{"formula": "NdCrB₄", "sg": "Pbam", "xc": "GGA-PBEsol", "remark": "4f moments left out", "maximum local moment m_max [Bohr magnetons]": 0.84, "saturation magnetic polarisation Js [T]": 0.00, "magnitude of the spin polarization at the Fermi level [%]": 0.00, "ferromagnetic stabilization energy relative to the lowest competing magnetic order [meV per magnetic atom]": -26}
{"formula": "Ta₃MnFe₈Al₄", "sg": "Pm3̄m", "xc": "r²SCAN", "maximum local moment m_max [Bohr magnetons]": 2.82, "saturation magnetic polarisation Js [T]": 0.00, "ferromagnetic stabilization energy relative to the lowest competing magnetic order [meV per magnetic atom]": -39}
{"formula": "FeAsO₄", "sg": "I4₁md", "xc": "r2SCAN+U", "maximum local moment m_max [Bohr magnetons]": 3.95, "saturation magnetic polarisation Js [T]": 0.00, "ferromagnetic stabilization energy relative to the lowest competing magnetic order [meV per magnetic atom]": -91, "lab value": "FeAsO4 (P21/c): ordered moment 4.01 μB (for Fe, 4.2 K, time-of-flight neutron powder diffraction)"}
{"formula": "Fe2Ni", "sg": "P-3m1", "xc": "r²SCAN", "maximum local moment m_max [Bohr magnetons]": 2.87, "saturation magnetic polarisation Js [T]": 2.17, "magnitude of the spin polarization at the Fermi level [%]": 72, "ferromagnetic stabilization energy relative to the lowest competing magnetic order [meV per magnetic atom]": 151}
{"formula": "BiVWO₆", "sg": "Pna2₁", "xc": "r2SCAN+U", "maximum local moment m_max [Bohr magnetons]": 1.49, "saturation magnetic polarisation Js [T]": 0.21, "ferromagnetic stabilization energy relative to the lowest competing magnetic order [meV per magnetic atom]": 3}
{"formula": "Cu₂MgO₄", "sg": "Fd3̄m", "xc": "r²SCAN", "maximum local moment m_max [Bohr magnetons]": 1.04, "saturation magnetic polarisation Js [T]": 0.65, "ferromagnetic stabilization energy relative to the lowest competing magnetic order [meV per magnetic atom]": 9}
{"formula": "CuPdO₂", "sg": "I4₁22", "xc": "r2SCAN+U", "maximum local moment m_max [Bohr magnetons]": 0.65, "saturation magnetic polarisation Js [T]": 0.00, "ferromagnetic stabilization energy relative to the lowest competing magnetic order [meV per magnetic atom]": -22}
{"formula": "Sc4HO2", "sg": "P-42m", "xc": "r2SCAN+rVV10", "remark": "the magnetic order is undecided", "maximum local moment m_max [Bohr magnetons]": 0.06, "saturation magnetic polarisation Js [T]": 0.08, "magnitude of the spin polarization at the Fermi level [%]": 2}
{"formula": "V2CrMnSi", "sg": "R3m", "xc": "r²SCAN", "maximum local moment m_max [Bohr magnetons]": 2.25, "saturation magnetic polarisation Js [T]": 0.00}
{"formula": "Sc₂FeCu", "sg": "Fm3̄m", "xc": "r²SCAN", "maximum local moment m_max [Bohr magnetons]": 1.72, "saturation magnetic polarisation Js [T]": 0.00, "magnitude of the spin polarization at the Fermi level [%]": 0.00, "ferromagnetic stabilization energy relative to the lowest competing magnetic order [meV per magnetic atom]": -36}
{"formula": "BaFeN₂", "sg": "C2/c", "xc": "r²SCAN", "maximum local moment m_max [Bohr magnetons]": 2.00, "saturation magnetic polarisation Js [T]": 0.00, "ferromagnetic stabilization energy relative to the lowest competing magnetic order [meV per magnetic atom]": -78}
{"formula": "V2SiO4", "sg": "Pmma", "xc": "r2SCAN+U", "maximum local moment m_max [Bohr magnetons]": 2.18, "saturation magnetic polarisation Js [T]": 0.00, "ferromagnetic stabilization energy relative to the lowest competing magnetic order [meV per magnetic atom]": -295}
{"formula": "Bi₂FeInO₆", "sg": "Pc", "xc": "r2SCAN+U", "maximum local moment m_max [Bohr magnetons]": 3.97, "saturation magnetic polarisation Js [T]": 0.00, "ferromagnetic stabilization energy relative to the lowest competing magnetic order [meV per magnetic atom]": -15}
{"formula": "Na₆Cu₃MnTi₂O₁₂", "sg": "C2/m", "xc": "r2SCAN+U", "maximum local moment m_max [Bohr magnetons]": 2.68, "saturation magnetic polarisation Js [T]": 0.00, "ferromagnetic stabilization energy relative to the lowest competing magnetic order [meV per magnetic atom]": -23.8}
{"formula": "Ti₆NbVCN₇", "sg": "R3m", "xc": "r²SCAN", "maximum local moment m_max [Bohr magnetons]": 0.75, "saturation magnetic polarisation Js [T]": 0.00, "magnitude of the spin polarization at the Fermi level [%]": 0.00, "ferromagnetic stabilization energy relative to the lowest competing magnetic order [meV per magnetic atom]": -28.6}
{"formula": "MnTi2O4", "sg": "Pnnm", "xc": "r²SCAN", "maximum local moment m_max [Bohr magnetons]": 3.90, "saturation magnetic polarisation Js [T]": 0.45, "ferromagnetic stabilization energy relative to the lowest competing magnetic order [meV per magnetic atom]": 5}
{"formula": "Ti₂FeNiSb₂", "sg": "I4̄2d", "xc": "LAK", "maximum local moment m_max [Bohr magnetons]": 1.98, "saturation magnetic polarisation Js [T]": 0.00}
{"formula": "BaCo₂(PO₄)₂", "sg": "R3̄", "xc": "r2SCAN+U", "remark": "the magnetic order is undecided", "maximum local moment m_max [Bohr magnetons]": 2.63, "saturation magnetic polarisation Js [T]": 0.44, "ferromagnetic stabilization energy relative to the lowest competing magnetic order [meV per magnetic atom]": 0.0}
{"formula": "CsRb₂Fe₈Te₈", "sg": "Immm", "xc": "r²SCAN", "maximum local moment m_max [Bohr magnetons]": 3.14, "saturation magnetic polarisation Js [T]": 0.00, "magnitude of the spin polarization at the Fermi level [%]": 0.00, "ferromagnetic stabilization energy relative to the lowest competing magnetic order [meV per magnetic atom]": -108}
{"formula": "SrPa₂B₂O₈", "sg": "R3̄m", "xc": "r2SCAN+rVV10", "remark": "the magnetic order is undecided", "maximum local moment m_max [Bohr magnetons]": 0.69, "saturation magnetic polarisation Js [T]": 0.17, "ferromagnetic stabilization energy relative to the lowest competing magnetic order [meV per magnetic atom]": 0.0}
{"formula": "Co₃Ga₃O₈", "sg": "P4₃32", "xc": "r²SCAN", "maximum local moment m_max [Bohr magnetons]": 2.43, "saturation magnetic polarisation Js [T]": 0.00, "ferromagnetic stabilization energy relative to the lowest competing magnetic order [meV per magnetic atom]": -13}
{"formula": "Sr₄Ta₃VO₁₂", "sg": "C2/m", "xc": "r²SCAN", "maximum local moment m_max [Bohr magnetons]": 1.91, "saturation magnetic polarisation Js [T]": 0.09, "magnitude of the spin polarization at the Fermi level [%]": 88}
{"formula": "orthorhombic Ruddlesden–Popper La₄Ni₃O₁₀", "sg": "Cmce", "xc": "r²SCAN", "remark": "the magnetic order is undecided", "maximum local moment m_max [Bohr magnetons]": 1.30, "saturation magnetic polarisation Js [T]": 0.23, "magnitude of the spin polarization at the Fermi level [%]": 100, "ferromagnetic stabilization energy relative to the lowest competing magnetic order [meV per magnetic atom]": 0.0}
{"formula": "MnFe₃O₄", "sg": "P1̄", "xc": "r2SCAN+U", "maximum local moment m_max [Bohr magnetons]": 4.19, "saturation magnetic polarisation Js [T]": 0.14, "ferromagnetic stabilization energy relative to the lowest competing magnetic order [meV per magnetic atom]": -36}